Simulation summary

| Compound | Symmetry | Case | Theory | Remark | Result | experimental value |
|---|---|---|---|---|---|---|
| α-Hg2MoO4 | C2/c | sheet, 2 layers | rev-vdW-DF2 | - | cleavage energy 0.55 J/m2 | - |
| Mg₃Zn₂O₅ | Immm, No. 71 | - | DFT (PBEsol) | - | volume 9.5 Å³/atom | - |
| CrB-type ZrNi | - | (001) facet, film thickness 12.2 Å | SCAN | doubtful: it includes the strain energy of another functional's geometry | surface energy 2.10 J/m2 | - |
| CoIrNi2Si8 | R-3m | - | DFT (r2SCAN) | doubtful: the cell and its end members may not have kept one structure | energy of mixing from CoNiSi4 and IrNiSi4 in the R-3m structure 8.320 meV/atom | - |
| NiCuAl2 | P4/mmm | (110) surface, 4.1 Å film | DFT (PBE) | doubtful: it includes the strain energy of another functional's geometry | surface energy 1.26 J/m2 | - |
| rutile SnO₂ | P4₂/mnm, No. 136 | (001) facet, film thickness 8.1 Å | r²SCAN+rVV10 | - | electron affinity 5.90 eV | SnO2 (P42/mnm): electron affinity 4.3 eV |
| CsRb₃ | Fm3̄m, No. 225 | substitutional Ba impurity at the Cs site, substituted fraction x = 1/8 | DFT (r2SCAN) | - | density of states within about 0.4 eV of the Fermi level 0.954 states/eV per atom | - |
| Cs₂Rb₃KBr₆ | Cmmm, No. 65 | - | PBE+D3(BJ) | - | volume 35.9 Å³/atom | - |
| BeCoNiGe | F4̄3m, No. 216 | - | MACE-MPA-0 (machine-learned potential) | - | shear modulus (Hill average) 65.57 GPa; Young's modulus (Hill average) 177.2 GPa; elastic constant C11 243.4 GPa; elastic constant C12 176.5 GPa; elastic constant C44 102.6 GPa; Poisson's ratio (Hill average) 0.351 | - |
| GaAlO3 | Cm | neutral Ga vacancy (6-fold site), 30-atom cell, from the pure elements | DFT (r2SCAN) | - | formation energy 10.12 eV | - |
| Sb₄Se₃S₃ | P2/m, No. 10 | two-dimensional crystal, 1-layer-thick film | PBE+D3(BJ) | - | electron affinity 4.93 eV | - |
| fluorite-type SrCl₂ | Fm3̄m, No. 225 | - | DFT (PBE) | - | calculated smallest direct gap 5.402 eV | band gap 7.5 eV (Cl K and L2) |
| RuCo₄ | C2/m, No. 12 | (001) facet, film thickness 15.8 Å | DFT (PBEsol) | - | work function 4.40 eV | - |
| ZrTi₄N₅ | I4/mmm, No. 139 | - | DFT (LDA) | - | lattice constant a 3.020 Å; lattice constant c 21.24 Å; density 6.050 g/cm³; mean distance to the nearest neighbour 2.067 Å; shortest distance between two atoms 2.039 Å | - |
| SnSi₄C₅ | P3m1, No. 156 | neutral vacancy on the Si sublattice (site 2 of 4), 30-atom supercell | DFT (PBE) | - | mean outward shift of the defect site's first shell of neighbours 0.342 Å; largest shift of a host atom 0.395 Å | - |
| rutile RuO₂ | - | (001) facet, film thickness 6.2 Å | DFT (r2SCAN) | - | density of states within about 0.2 eV of the Fermi level 0.561 states/eV per atom | - |
| LaNiBN | P4/nmm, No. 129 | (100) facet, film thickness 5.6 Å | DFT (PBEsol) | - | density of states within about 0.2 eV of the Fermi level 0.503 states/eV per atom | - |
| Al2PN | P-4m2 | - | DFT (PBEsol) | - | shear modulus (Hill average) 59.65 GPa; Young's modulus (Hill average) 154.3 GPa; energy of mixing from AlN and AlP in the F-43m structure 276.1 meV/atom; Poisson's ratio (Hill average) 0.294; longitudinal speed of sound in a polycrystal 8.564 km/s; transverse speed of sound in a polycrystal 4.630 km/s | - |
| MoSeTe | P3̄m1, No. 164 | two-dimensional crystal, 1-layer-thick film | GLLB-SC | - | calculated smallest direct gap 1.872 eV | - |
| NbMoN₂ | P6̄m2, No. 187 | - | SevenNet-l3i5 (machine-learned potential) | without LO-TO splitting | highest zone-center phonon 682 cm-1 | - |
| Ta₃CN₂ | Amm2, No. 38 | (010) facet, film thickness 18.3 Å | DFT (PBEsol) | - | density of states within about 0.2 eV of the Fermi level 0.353 states/eV per atom | - |
| L12 Ni₃Fe | - | - | DFT (LDA) | - | magnetic moment 1.16 μB/atom | saturation moment per atom 1.183 μB (magnetic induction) |
| monoclinic ZrO2 | P21/c | (010) surface, 5.2 Å film | PBE0@PBE | - | calculated smallest direct gap 4.312 eV | bulk ZrO2 (monoclinic, P21/c): smallest direct gap 5.3 eV (electron energy loss spectroscopy) |
| Al₃P₂As | Pmn2₁, No. 31 | (100) facet, film thickness 9.9 Å | HSE06@PBE | - | electron affinity 4.35 eV | - |
| SiMoN₂ | P3m1, No. 156 | substitutional Sn impurity at the Si site, 25% Sn doping | MS2 | - | density of states within about 0.4 eV of the Fermi level 0.156 states/eV per atom | - |
| Al₆SbAs₅ | P31m, No. 157 | (101̄0) facet, film thickness 18.3 Å | revPBE | - | calculated band gap 1.33 eV | - |
| FeCuIr₄Se₈ | F4̄3m, No. 216 | neutral vacancy on the Se sublattice (next to 1 Cu and 3 Ir), 28-atom supercell | DFT (PBE) | not the ground state | mean outward shift of the defect site's first shell of neighbours 0.151 Å; largest shift of a host atom 0.525 Å | - |
| Co₃NiSi₈ | Pm3̄m, No. 221 | neutral Ni antisite on the Si site, 24-atom supercell | DFT (r2SCAN) | - | mean outward shift of the defect site's first shell of neighbours 0.020 Å; largest shift of a host atom 0.028 Å | - |
| Sb₂Te₃ | R3̄m, No. 166 | two-dimensional crystal, 2 ML | r²SCAN+rVV10 | - | calculated smallest direct gap 0.510 eV | - |
| Sn₉Pb₃O₁₆ | C222, No. 21 | - | MACE-MPA-0 (machine-learned potential) | - | volume 18.4 Å³/atom | - |
| Ta2GeTe | Imm2 | (010) surface, 5.4 Å film | DFT (PBEsol) | - | work function 4.37 eV | - |
| K₂PdCl₄ | P4/mmm, No. 123 | neutral vacancy on the K sublattice, 28-atom supercell | DFT (r2SCAN) | - | mean outward shift of the defect site's first shell of neighbours 0.060 Å; largest shift of a host atom 0.153 Å | - |